Simulation summary

When 2H-indium arsenide is calculated with DFT-PBEsol, the bulk modulus is 56 GPa. Experiment gives InAs (F-43m) a bulk modulus of 58 GPa. When a two-dimensional structure of vanadium disulfide (VS2) (uniaxially strained in-plane by -3%, normal to a shortest lattice vector) is calculated with RPBE, the DOS within ~0.2 eV of EF is 0.338 states/eV per atom, the near-EF spin polarization is -1.50 % and the maximum local spin moment is 0.844 μ_B.